With HSE06, we obtain for AlTaO4 (space group P-4m2) a computed band gap of 4.46 eV. With r2SCAN+D3(BJ), we obtain for Sn5S3Se7 (space group P3m1) ((0001) plane strained biaxially by +1.5%) a computed band gap of 0.98 eV. Calculations on Zn2GeHfO6 (space group R3) with HSE06 yield a computed band gap of 4.62 eV. Calculations on Ti3Nb (space group Imm2) ((100) plane strained biaxially by -2%) with PBE yield a computed band gap of 0.00 eV. Measurements on unstrained Ti3Nb (phase not stated) find a band gap of 0 eV (a metal, no gap). With LDA, we obtain for Li2LuCl5 (space group I4/m) (cell parameters taken from Li2BiCl5) a computed band gap of 4.75 eV. With LDA, we obtain for Cu4In3Sn (space group Pmm2) (uniaxially strained by +2.4% along [001]) a computed band gap of 0.00 eV. With PBE, we obtain for K2TaNbO6 (space group Amm2) ((001) plane strained biaxially by +0.75%) a computed band gap of 1.81 eV. Experimentally, unstrained KTa0.5Nb0.5O3 (alloy) has a band gap of 3.6 eV. With LAK, we obtain for a two-dimensional (2D) nanosheet of Bi2Te3 a computed band gap of 1.25 eV. Calculations on HfGeSi2O8 (space group C2) with PBEsol yield a computed band gap of 4.40 eV. With HSE06@PBE, we obtain for ferroelectric LiNbO3 (relaxed from the Cc phase) a computed band gap of 5.45 eV. Measurements on it find a band gap of 4.2 eV (trigonal, single crystal). With PBE0@PBE, we obtain for MgAg6Cl8 (space group Fm-3m) ((110) plane strained biaxially by -1.6%) a computed band gap of 3.33 eV. Calculations on a two-dimensional (2D) nanosheet of WMoSe4 with HSEsol yield a computed band gap of 2.05 eV. Calculations on ScCN (space group C2/m) with HSEsol yield a computed band gap of 1.59 eV. Calculations on Cs3TiF7 (space group P4/mbm) ((001) plane strained biaxially by +2.4%) with PBE yield a computed band gap of 3.16 eV. Calculations on a sheet of W2SeTe3 (+0.75% uniaxial strain in its plane, at right angles to a shortest lattice vector) with HSE06@PBE yield a computed band gap of 1.64 eV. With PBEsol, we obtain for Cu4Zn4AsP3 (space group P-43m) (ε_biax = +3% in the (001) plane, all other strains zero) a computed band gap of 0.00 eV. Calculations on BaBrI (space group F-43m) (at 8 GPa) with r2SCAN yield a computed band gap of 4.37 eV. As measured, BaBrI (Pnma) at ambient pressure has an optical gap of 5.35 eV (exciton peak in VUV luminescence excitation spectrum). Calculations on ScGaAl2N4 (space group Cm) (uniaxially strained by -1.5% along [010]) with r2SCAN yield a computed band gap of 3.50 eV. With r2SCAN, we obtain for Ca2AlTaO6 (space group I4/m) (at 16 GPa) a computed band gap of 4.81 eV. With PBE, we obtain for Fe8Co7Ni (space group P4/mmm) (-1% biaxial strain in the (001) plane) a computed band gap of 0.00 eV. Calculations on LaRu2Zn (space group P63/mmc) with WC yield a computed band gap of 0.00 eV. Calculations on Sc5In2N7 (space group Immm) (48% unlike-species pairs, Immm ordering) with r2SCAN yield a computed band gap of 1.33 eV. Calculations on BaSrHf2O6 (space group P4/mmm) with AM05 yield a computed band gap of 3.58 eV. Calculations on AgNi2Sb (space group R-3m) (at a pressure of 4.5 GPa) with LDA yield a computed band gap of 0.00 eV.